Calculations on TaB2 (space group P63/mmc) with PBEsol yield a volume of 10 Å³/atom. As measured, TaB2 (P6/mmm) has a volume of 8.93 Å³/atom (diffraction).
Calculations on Mg3Hg2Se3Te2 (space group Cm) with r²SCAN yield a volume of 30 Å³/atom.
Calculations on V6SnSb (space group Pm-3) with r²SCAN+SOC yield a volume of 15 Å³/atom.
Calculations on WCoPt (space group Imm2) (-1% uniaxial strain along [010]) with HSE06 yield a volume of 13 Å³/atom.